First-principles data

r2SCAN meta-GGA predicts that ordered Hf$_{0.5}$Zr$_{0.5}$NiAuAl in P$\bar{3}$m1 ((2,2) superlattice) has a volume per atom of 16.3 A^3/atom. OFR2 predicts that MoNi3 in P4/mmm has a volume per atom of 11.6 A^3/atom. Experimentally, MoNi3 (Pmmn) has a volume of 11.90 Å³/atom (diffraction). PET-OMAD-S (machine-learned potential) predicts that ordered Pb$_2$CdSe$_{1.5}$S$_{1.5}$ in Pmmn ((2,2) superlattice) has a volume per atom of 25.0 A^3/atom. r2SCAN meta-GGA predicts that YGe$_3$ in Cmcm has a volume per atom of 20.7 A^3/atom.